Computed values

When NbZr3Ga2 [Fmm2, orthorhombic] is calculated with DFT-PBEsol, the E_form is -0.5 eV per atom.
When Al2B3N5 [I-4m2, tetragonal] (at 8 GPa) is calculated with AM05, the direction-averaged optical dielectric constant is 4.748, the n_avg (long-wavelength limit, mean over directions) is 2.179 and the linear birefringence (e-ray index minus o-ray index) is -0.022.
We ran DFT-PBEsol on Hg2AlBiO6 [R3, rhombohedral] and found that its volume per atom is 13 Å³ per atom.
When GaAl2As2Sb [P3m1, trigonal] is calculated with DFT (r2SCAN), the lattice constant a is 4.131 Å, the lattice constant c is 10.13 Å, the calculated density is 4.385 g/cc and the average distance from each atom to its closest neighbor is 2.491 Å.
When ScAgIn2 [Fm-3m] is calculated with DFT (LDA), the K_0 is 84 GPa.
When A15 Cr3Si is calculated with DFT-PBEsol, the E_form is -0.4 eV per atom. In the lab, it shows a formation enthalpy of -141.5 kJ/mol (298 K).
We ran DFT-PBEsol on ZnTe [F-43m] (+1.5% shear strain between [001] and [110]) (remark: without LO-TO splitting) and found that its maximum zone-center phonon frequency (no LO-TO splitting) is 184 cm-1. In experiments on unstrained ZnTe (zinc blende, F-43m), the highest zone-centre phonon is 177 cm⁻¹ (single crystal, 300 K, off-resonance Raman).
We ran DFT (r2SCAN) on SnTe3 [P4/mmm, tetragonal] and found that its volume per atom is 32 Å³ per atom.
We ran PET-OMat-S (machine-learned potential) on Y2HfGa5 [I4mm, tetragonal] and found that its C44 is 2.57 GPa, its ν (Hill average) is 0.414, its polycrystalline longitudinal sound velocity is 3.631 km s⁻¹, its shear sound speed (polycrystalline) is 1.387 km s⁻¹ and its elastic Debye temperature θ_D is 172.2 K.
When VAu4 [I4/mmm, tetragonal] is calculated with HSE03, the K_0 is 158 GPa.
When NbW [Fd-3m, cubic] is calculated with DFT (LDA), the density of states within about 0.2 eV of the Fermi energy is 0.579 states/eV per atom and the average v_F is 8.159 10⁵ m/s.
When Na2LaBiS4 [P2/m, monoclinic] is calculated with DFT-PBEsol (remark: without LO-TO splitting), the maximum zone-center phonon frequency (no LO-TO splitting) is 259 cm-1.
When monoclinic BaCO3 is calculated with PBEsol+D3(BJ), the volume per atom is 15 Å³ per atom. Experimentally, BaCO3 (Pnma) has a volume of 15.19 Å³/atom (diffraction).
When TiMnAlGa [I4/mmm] is calculated with DFT (r2SCAN) (remark: doubtful), the E_form is -0.4 eV per atom.
We ran HSE06+BSE on YAlF6 [Fm-3m, cubic] and found that its E_b (lowest direct exciton) is 2.297 eV, its E_opt (first bright exciton) is 8.085 eV and its refractive index at 589 nm including excitonic effects is 1.452.
When LaPdZnGe2 [I-4m2, tetragonal] (-1% biaxial strain in the (110) plane) is calculated with DFT (r2SCAN), the lattice constant a is 4.265 Å, the lattice constant c is 10.52 Å, the calculated density is 7.912 g/cc, the average distance from each atom to its closest neighbor is 2.664 Å, the minimum first-shell coordination distance d_min of La is 3.238 Å and the longest center-to-vertex distance in the La coordination polyhedron is 3.386 Å.
When Y2In2AlN5 [R-3m, rhombohedral] is calculated with GW (G₀W₀@r2SCAN), the calculated min. direct gap is 2.481 eV.
When In3Ga3Sb2P4 [Cm] is calculated with DFT (r2SCAN), the E_form is -0.3 eV per atom.
We ran HSE06+BSE on Fr2NaGaCl5F [I4mm, tetragonal] (+5.4% shear strain between [110] and [001]) and found that its E_b (lowest direct exciton) is 0.909 eV, its E_opt (first bright exciton) is 3.506 eV and its refractive index at 589 nm including excitonic effects is 1.873.
When NaAgAl2S4 [I-4, tetragonal] is calculated with r2SCAN+rVV10, the hole effective mass (harmonic mean over directions) is 1.817 m₀.
We ran SG4 on CaAl2S4 [I422, tetragonal] (remark: without LO-TO splitting) and found that its maximum zone-center phonon frequency (no LO-TO splitting) is 508 cm-1.
When Pb2Cd2SSe3 [Pm, monoclinic] is calculated with DD-RSH-CAM, the calculated min. direct gap is 1.062 eV.
When Y2GaC [R-3m] is calculated with rMS-RPBEl (remark: doubtful: it includes the strain energy of another functional's geometry), the E_form is -0.4 eV per atom.
When In2B3P5 [Imm2, orthorhombic] is calculated with TASK, the calculated bandgap is 0.0 eV.
When Mg2STe [P3m1, trigonal] is calculated with PET-OMat-S (machine-learned potential) (remark: without LO-TO splitting), the maximum zone-center phonon frequency (no LO-TO splitting) is 360 cm-1.
When Sr6AsN [C2/m, monoclinic] (-3% uniaxial strain along [100]) is calculated with DFT (LDA), the lowest optical phonon frequency at Γ (imaginary shown as negative) is 52.17 cm-1.
We ran hybrid DFT (HSE06) on Ir2PtNi [I-4m2, tetragonal] and found that its volume per atom is 13 Å³ per atom.
When RuRh2Pt [I-4m2, tetragonal] is calculated with TM, the volume per atom is 14 Å³ per atom.
When HfPbS3Te [P3m1] is calculated with rVV10, the volume per atom is 27 Å³ per atom.
When Pb3CdS4 [Pmmm, orthorhombic] is calculated with DFT-PBEsol, the volume per atom is 24 Å³ per atom.
When Na4SrAs2 [R-3m] is calculated with DFT-PBEsol, the volume per atom is 25 Å³ per atom.
We ran r2SCAN+rVV10 on ZrS3 [P21/m] and found that its calculated min. direct gap is 1.537 eV. When it is measured, the smallest direct gap is 2.57 eV (ZrSe3 type, single crystal, E perpendicular to b, optical absorption).